First-principles data

Within GGA-PBEsol, a manganese substitutional on cobalt in Fe$_{3}$Co [P4/mmm] (12.5% Mn) is found to have a lattice constant a of 3.957 Å, a lattice constant c of 2.793 Å, a mean distance from the doped site to its 8 nearest neighbours of 2.413 Å and a change in volume per atom of -0.384 %.

Within r2SCAN meta-GGA, Ti substituting for Sc in half-Heusler ScPdSb [F-43m] (1 in 8) is found to have a lattice constant a of 6.323 Å, a mean distance from the doped site to its 4 nearest neighbours of 2.685 Å and a change in volume per atom of -0.883 %.

Cd3Hg2Se2Te3 [Cm] was studied in GGA-PBEsol, where its lattice constant a equals 7.789 Å, its lattice constant b equals 4.497 Å and its lattice constant c equals 18.49 Å.

A lead substitutional on aluminum in antiperovskite Ti$_{3}$AlC (14.3% Pb) was studied in r2SCAN meta-GGA, where its lattice constant a equals 4.183 Å, its mean distance from the doped site to its 12 nearest neighbours equals 3.025 Å and its change in volume per atom equals 0.892 %.

A silver substitutional on rhodium in LiRh$_{2}$As [Fm$\bar{3}$m] (1 in 16) was studied in GGA-PBEsol, where its lattice constant a equals 5.880 Å, its mean distance from the doped site to its 8 nearest neighbours equals 2.576 Å and its change in volume per atom equals 1.504 %.

A bismuth substitutional on tellurium (site 1 of 4) in WMoTe$_{4}$ [P$\bar{3}$m1] (1 in 24) was studied in rev-vdW-DF2, where its lattice constant a equals 3.533 Å, its mean distance from the doped site to its 3 nearest neighbours equals 2.874 Å and its change in volume per atom equals -0.178 %.

WSeTe [P$\bar{3}$m1] was studied in rev-vdW-DF2, where its lattice constant a equals 3.418 Å and its lattice constant c equals 13.62 Å.

A copper substitutional on zinc in B2 LaZn (1 in 16) was studied in r2SCAN meta-GGA, where its lattice constant a equals 3.746 Å, its mean distance from the doped site to its 8 nearest neighbours equals 3.207 Å and its change in volume per atom equals -0.507 %.

CdI2-type platinum diselenide was studied in PBE+D3(BJ), where its lattice constant a equals 3.771 Å, its lattice constant c equals 4.806 Å, its density equals 9.902 g/cm³, its mean distance to the nearest neighbour equals 2.527 Å and its mean spacing of the layers equals 4.806 Å. In experiments on it, a = 3.728, c = 5.081 Å (1T) and the density is 9.53 g/cm³.

Within r2SCAN meta-GGA, V$_{3}$GeN [Cmcm] is found to have a lattice constant a of 3.025 Å, a lattice constant b of 10.04 Å, a lattice constant c of 7.725 Å, a density of 6.782 g/cm³, a mean distance to the nearest neighbour of 2.099 Å and a shortest distance between two atoms of 1.962 Å.

In$_{4}$NPAs$_{2}$ [P1] was studied in GGA-PBEsol, where its lattice constant a equals 4.063 Å, its lattice constant b equals 7.043 Å, its lattice constant c equals 7.759 Å, its density equals 5.708 g/cm³, its mean distance to the nearest neighbour equals 2.381 Å and its mean distance from P to its 4 nearest neighbours equals 2.536 Å.

A lead substitutional on scandium in ScB$_{3}$O$_{6}$ [C2] (1 in 4) was studied in GGA-PBE, where its lattice constant a equals 6.198 Å, its lattice constant b equals 6.045 Å, its lattice constant c equals 6.625 Å, its mean distance from the doped site to its 6 nearest neighbours equals 2.376 Å and its change in volume per atom equals 3.999 %.

Ga substituting for Zn (site 2 of 5) in MgZn5S3Te3 [Pm] (1 in 10) was studied in r2SCAN meta-GGA, where its lattice constant a equals 7.137 Å, its lattice constant b equals 4.126 Å, its lattice constant c equals 10.11 Å, its mean distance from the doped site to its 4 nearest neighbours equals 2.598 Å and its change in volume per atom equals 1.552 %.

Within GGA-PBE, a sheet of ReCrO6 is found to have a lattice constant a of 3.724 Å, a lattice constant b of 3.695 Å, a mean distance to the nearest neighbour of 1.767 Å, a height between the outermost atoms of 6.070 Å and a mean distance from Cr to its nearest neighbour of 1.559 Å.

Within GGA-PBE, D022 vanadium trialuminide [I4/mmm] is found to have a lattice constant a of 3.772 Å, a lattice constant c of 8.320 Å, a density of 3.699 g/cm³, a mean distance to the nearest neighbour of 2.668 Å and a shortest distance between two atoms of 2.668 Å. Experiment gives it a = 3.78, c = 8.321 Å (D022).

Within GGA-PBE, a cobalt substitutional on nickel in PtNiSi$_{2}$ [Pmc2$_{1}$] (1 in 8) is found to have a lattice constant a of 3.469 Å, a lattice constant b of 5.862 Å, a lattice constant c of 5.399 Å, a mean distance from the doped site to its 10 nearest neighbours of 2.528 Å and a change in volume per atom of -0.331 %.

An arsenic substitutional on selenium in WSSe [P$\bar{3}$m1] (1 in 8) was studied in r²SCAN+D3(BJ), where its lattice constant a equals 3.245 Å, its lattice constant c equals 12.56 Å, its mean distance from the doped site to its 3 nearest neighbours equals 2.538 Å and its change in volume per atom equals -0.733 %.

Within GGA-PBEsol, SnPb$_{3}$Te$_{4}$ [Pm$\bar{3}$m] is found to have a lattice constant a of 6.389 Å.

Within r2SCAN meta-GGA, Si$_{6}$C$_{5}$Ge [Pmm2] is found to have a lattice constant a of 3.137 Å, a lattice constant b of 9.814 Å and a lattice constant c of 4.536 Å.

A molybdenum substitutional on titanium (site 1 of 2) in Ti$_{2}$HfCN$_{2}$ [Imm2] (1 in 10) was studied in GGA-PBEsol, where its lattice constant a equals 3.085 Å, its lattice constant b equals 4.332 Å, its lattice constant c equals 9.264 Å, its mean distance from the doped site to its 6 nearest neighbours equals 2.206 Å and its change in volume per atom equals 0.203 %.

Within GGA-PBEsol, TaTiSi$_{2}$ [R$\bar{3}$m] is found to have a lattice constant a of 3.567 Å, a lattice constant c of 17.70 Å, a density of 7.277 g/cm³, a mean distance to the nearest neighbour of 2.523 Å and a shortest distance between two atoms of 2.512 Å.

Within PBE+D3(BJ), a phosphorus substitutional on tellurium (site 5 of 5) in Sb$_{4}$Te$_{5}$Se [Pm] (10% P) is found to have a lattice constant a of 7.259 Å, a lattice constant b of 4.142 Å, a lattice constant c of 10.07 Å, a mean distance from the doped site to its 6 nearest neighbours of 2.943 Å and a change in volume per atom of -3.808 %.

Within PBE+D3(BJ), WTeS [C2/m] is found to have a lattice constant a of 26.99 Å, a lattice constant b of 3.322 Å, a lattice constant c of 5.674 Å and a β of the conventional cell of 96.60 °.

SnSi$_{2}$O$_{6}$ [C222] was studied in DFT-LDA, where its lattice constant a equals 5.182 Å, its lattice constant b equals 9.476 Å, its lattice constant c equals 5.846 Å, its density equals 3.134 g/cm³, its mean distance to the nearest neighbour equals 1.644 Å and its mean distance from Si to its 4 nearest neighbours equals 1.611 Å.